Calculated properties

When trigonal indium aluminum antimonide (InAl$_2$Sb$_3$) in P3m1, #156 (at 1.5 GPa) is calculated with DFT (PBEsol), the volume is 30.2 Å³ per atom. When rhombohedral tin germanide (SnGe) in R3m, #160 (+1.5% biaxial strain in the (0001) plane) is calculated with PET-MAD-S 1.6 (machine-learned potential), the volume is 29.8 Å³ per atom. When MnNi4Co5 in P3m1 (+1.5% uniaxial strain along [1-100]) is calculated with MEAM (force field), the volume is 11.2 Å³ per atom. When SnSi5C4Ge2 in P3m1 is calculated with optB86b-vdW, the volume is 14.5 Å³ per atom. When monoclinic GeSiN$_2$O in Cm, #8 (+1% uniaxial strain along [100]) is calculated with DFT (PBEsol), the volume is 13.0 Å³ per atom. We ran DFT (PBE) on cubic zirconium(IV) oxide in Fm$\bar{3}$m, #225 and found that its volume is 11.1 Å³ per atom. When it is measured, the volume is 10.99 Å³/atom (diffraction). When rhombohedral manganese iron silicide (MnFe$_2$Si) in R$\bar{3}$m, #166 (-2% biaxial strain in the (11-20) plane) is calculated with CHGNet 0.3.0 (machine-learned potential), the volume is 10.7 Å³ per atom. In the lab, unstrained MnFe2Si (Fm-3m) shows a volume of 10.92 Å³/atom (diffraction). We ran DFT (PBE) on K2NiF4-type Sr$_2$HfO$_4$ (-1.6% biaxial strain in the (100) plane) and found that its volume is 15.1 Å³ per atom. When AgI in Fm-3m (+1.6% biaxial strain in the (001) plane) is calculated with DFT (PBEsol), the volume is 27.3 Å³ per atom. Experimentally, unstrained AgI (P6mm) has a volume of 34.45 Å³/atom (diffraction). We ran PBE+D3(BJ) on BiTaS2Se2 in Cm (+3% uniaxial strain along [010]) and found that its volume is 24.4 Å³ per atom. When trigonal Ca$_3$SiS in P3m1, #156 (at 2 GPa) is calculated with PET-MAD-S 1.6 (machine-learned potential), the volume is 26.1 Å³ per atom. We ran PET-OMat-S (machine-learned potential) on tetragonal barium calcium niobium oxide (BaCaNb$_2$O$_6$) in P4/mmm, #123 (-2% biaxial strain in the (001) plane) and found that its volume is 13.4 Å³ per atom. When defect chalcopyrite zinc gallium telluride is calculated with DFT (PBEsol), the volume is 29.6 Å³ per atom. When trigonal SnSi$_2$Ge$_3$ in P3m1, #156 is calculated with DFT (PBEsol), the volume is 23.6 Å³ per atom. When C54-titanium disilicide (-1.5% biaxial strain in the (010) plane) is calculated with r2SCAN meta-GGA, the volume is 13.6 Å³ per atom. In experiments on unstrained TiSi2 (Fddd), the volume is 14.14 Å³/atom (diffraction). We ran PET-OMAD-S+D3(BJ) (machine-learned potential) on trigonal Sb$_4$Al$_2$P$_3$As$_3$ in P3m1, #156 (at 2 GPa) and found that its volume is 25.1 Å³ per atom. We ran PET-OMat-S (machine-learned potential) on Ni4HgGe in P-6m2 and found that its volume is 13.1 Å³ per atom. We ran DFT (PBEsol) on trigonal Cd$_3$MgS$_3$Se in P3m1, #156 and found that its volume is 24.9 Å³ per atom. When orthorhombic tridymite (silicon(IV) oxide) in C222$_1$, #20 (-0.75% uniaxial strain along [100]) is calculated with DFT (PBE), the volume is 15.5 Å³ per atom. Measurements on unstrained SiO2 (C2221) find a volume of 15.08 Å³/atom (diffraction). When tetragonal tungstia in P4/ncc, #130 is calculated with DFT (PBEsol), the volume is 13.6 Å³ per atom. Experimentally, it has a volume of 13.74 Å³/atom (diffraction). We ran PET-OMat-S (machine-learned potential) on orthorhombic FeCo$_2$Pt intermetallic in Pmmm, #47 and found that its volume is 11.8 Å³ per atom. When tetragonal barium manganese germanide (BaMnGe) in P4/nmm, #129 (-1.6% biaxial strain in the (001) plane) is calculated with CHGNet 0.3.0 (machine-learned potential), the volume is 30.2 Å³ per atom. Experiment gives unstrained BaMnGe (P4/nmm) a volume of 26.73 Å³/atom (diffraction). We ran PBE+D3(BJ) on monoclinic bismuth niobium bromide (BiNbBr$_8$) in C2/m, #12 (+0.75% biaxial strain in the (001) plane) and found that its volume is 32.5 Å³ per atom. We ran SevenNet-0 (machine-learned potential) on cubic MnRhNiSn intermetallic in F$\bar{4}$3m, #216 and found that its volume is 14.8 Å³ per atom. We ran rev-vdW-DF2 on trigonal InB$_3$N$_2$P$_2$ in P3m1, #156 and found that its volume is 13.9 Å³ per atom. When tetragonal scandium gallium nitride (ScGaN$_2$) in P4/mmm, #123 (at 12 GPa) is calculated with DFT (PBEsol), the volume is 10.0 Å³ per atom. We ran DFT (PBE) on PbZrO2Se in P4/mmm (at 5 GPa) and found that its volume is 18.3 Å³ per atom. We ran DFT (PBEsol) on Pr2O2Se in P-3m1 and found that its volume is 18.4 Å³ per atom. In the lab, it shows a volume of 19.66 Å³/atom (diffraction). When TaP in Fm-3m is calculated with r2SCAN meta-GGA, the volume is 16.1 Å³ per atom. We ran MACE-MPA-0 (machine-learned potential) on rhombohedral scandium titanium bismuth oxide (Sc$_2$TiBiO$_6$) in R3, #146 and found that its volume is 12.7 Å³ per atom. When rhombohedral Ge$_3$Si$_2$ in R3m, #160 (+3% biaxial strain in the (100) plane) is calculated with DFT (PBEsol), the volume is 22.7 Å³ per atom. When orthorhombic barium lead zirconium oxide (BaPbZr$_2$O$_6$) in Pmm2, #25 is calculated with DFT (PBE), the volume is 15.0 Å³ per atom.